First-principles data

- trigonal NbTa₂ in P-3m1: r²SCAN density of states within about 0.2 eV of the Fermi energy 1.177 states/eV per atom, average electron speed at the Fermi level 5.131 10⁵ m/s
- tetragonal ordered Ca₀.₅Ba₀.₅SnO₃ in P4/mmm: rigid-ion Morse (force field) Voigt–Reuss–Hill shear modulus 89.58 GPa, VRH-averaged elastic modulus E 225.5 GPa, C11 283.1 GPa, C12 96.58 GPa, C13 89.29 GPa, C33 286.3 GPa
- trigonal ordered GaTe₀.₇₅Se₀.₂₅ in P3m1, +1.5% biaxial strain in the (0001) plane: PBE+D3(BJ) (remark: doubtful: the gap is so narrow that the bands may be inverted) direction-averaged hole mass m_h (harmonic mean) 0.165 m_0
- CuGeSb2S5 in P3m1: rev-vdW-DF2 a 3.795 angstrom, c 14.93 angstrom, crystallographic density D_x 4.815 g/cm3, ⟨d_NN⟩ 2.614 angstrom, minimum first-shell coordination distance d_min of S 2.500 angstrom, longest center-to-vertex distance in the S coordination polyhedron 2.877 angstrom
- hexagonal YPtAl in P-62m: LDA formation energy from the elements -1.16 eV per atom
- cubic perovskite SrNbO₃ in Pm-3m, +1.2% biaxial strain in the (001) plane: PBE average volume per atom 13.6 Å³ per atom; vs measured: unstrained SrNbO3 (Pnma): volume 13.07 Å³/atom (diffraction)
- trigonal ordered Hf₀.₆Zr₀.₄Se₂ in P-3m1, +0.5% biaxial strain in the (0001) plane: PBE+D3(BJ) average volume per atom 24.5 Å³ per atom
- hexagonal LaH₂F in P6/mmm: r²SCAN (remark: without LO-TO splitting) highest-frequency Γ mode without LO–TO splitting 1130 cm-1
- orthorhombic ordered NiGe₀.₅Si₀.₅ in Pmn2₁: PBE density of states within about 0.2 eV of the Fermi energy 0.277 states/eV per atom
- cubic Cs₂YAgF₆ in Fm-3m, +1.5% biaxial strain in the (110) plane: PBE average volume per atom 21.0 Å³ per atom
- MgCdTe2 in I-42d: HSE06 theoretical band gap E_g 2.39 eV
- Li2TaNbO6 in R3, at 3 GPa: PBEsol a 5.094 angstrom, c 13.71 angstrom, crystallographic density D_x 6.203 g/cm3, ⟨d_NN⟩ 1.922 angstrom, minimum first-shell coordination distance d_min of Ta 1.905 angstrom, longest center-to-vertex distance in the Ta coordination polyhedron 2.070 angstrom
- HfTi3O8 in Pm, -2% biaxial strain in the (001) plane: GFN1-xTB (tight binding) (remark: doubtful: it relaxed to a cell whose proportions differ from the given one's by over 8%) theoretical band gap E_g 2.18 eV
- tetragonal dipotassium disilicate (K₂Si₂O₅) in I4₁/a, -2% biaxial strain in the (110) plane: PBEsol average in-plane normal stress (+ tensile, − compressive) -1.011 GPa
- orthorhombic Si₂GeO₆ in C222: MACE-MPA-0+D3(BJ) (machine-learned potential) formation energy from the elements -2.57 eV per atom
- trigonal BaZn₂PAs in P3m1: MACE-MPA-0 (machine-learned potential) min. optical phonon freq. at Γ (imag. as negative) 69.65 cm-1
- monoclinic TaNbO₅ in P2₁/m, +1.5% biaxial strain in the (001) plane: PET-OMAD-S (machine-learned potential) E_strained − E_unstrained 7.336 meV/atom, average in-plane normal stress (+ tensile, − compressive) 5.899 GPa
- rhombohedral ordered Ga₀.₈Al₀.₂P in R3m, +6.75% shear strain between [11-20] and [1-100]: vdW-DF-C09 effective mass of electrons 0.38 m_0
- trigonal ordered In₀.₇₅Ga₀.₂₅Se in P3m1, -0.5% uniaxial strain along [1-100]: MACE-MPA-0+D3(BJ) (machine-learned potential) E_strained − E_unstrained 0.134 meV/atom, uniaxial normal stress (compression negative) -0.299 GPa
- monoclinic ordered In₀.₅Ga₀.₂₅Al₀.₂₅P in Cm, -2% biaxial strain in the (001) plane: LDA theoretical minimum direct band gap 1.041 eV
- CoNiSn2 in P4/mmm: PET-OMat-S (machine-learned potential) average volume per atom 16.0 Å³ per atom
- monoclinic ordered In₀.₈Ga₀.₂P₀.₂Sb₀.₈ in Cm, +1% biaxial strain in the (010) plane: PET-MAD-S 1.6+D3(BJ) (machine-learned potential) E_strained − E_unstrained 1.750 meV/atom, average in-plane normal stress (+ tensile, − compressive) 0.904 GPa
- rhombohedral PbMg₄SeTe₄ in R3m: LDA (remark: doubtful) direction-averaged hole mass m_h (harmonic mean) 0.947 m_0
- Ge3Si3N8 in P-6: HSEsol theoretical minimum direct band gap 4.443 eV
- monoclinic ordered Zr₀.₂₅Ti₀.₇₅GeSi in C2, +1% uniaxial strain along [001], other dimensions held: r²SCAN ⟨d_NN⟩ 2.598 angstrom, minimum first-shell coordination distance d_min of Ti 2.609 angstrom, longest center-to-vertex distance in the Ti coordination polyhedron 3.347 angstrom
- monoclinic BaLaBiH₈ in C2: MACE-MPA-0 (machine-learned potential) formation energy from the elements -0.17 eV per atom
- monoclinic PbSi₅ in C2/m, +1% biaxial strain in the (010) plane: PBEsol average volume per atom 23.0 Å³ per atom
- Zn2STe in P3m1, +3.38% shear strain between [1-100] and [11-20]: LDA (remark: doubtful: the gap is so narrow that the bands may be inverted) direction-averaged hole mass m_h (harmonic mean) 0.206 m_0
- rhombohedral Zn₂AsBr in R3m, +0.75% uniaxial strain along [11-20]: PET-OMAD-S (machine-learned potential) E_strained − E_unstrained 0.328 meV/atom, uniaxial normal stress (compression negative) 0.527 GPa
- tetragonal silicon(IV) sulfide (SiS₂) in P4₂/nmc: PBE+D3(BJ) average volume per atom 20.5 Å³ per atom; vs measured: SiS2 (I-42d): volume 21.34 Å³/atom (diffraction)
- trigonal CuZnO₂ in P3m1: PBEsol crystallographic density D_x 5.813 g/cm3, ⟨d_NN⟩ 1.947 angstrom, a 3.180 angstrom, c 15.74 angstrom, average distance from the Cu site to its 4 nearest neighbors 1.947 angstrom
- hexagonal HfRuSi in P-62m: r²SCAN density of states within about 0.2 eV of the Fermi energy 0.391 states/eV per atom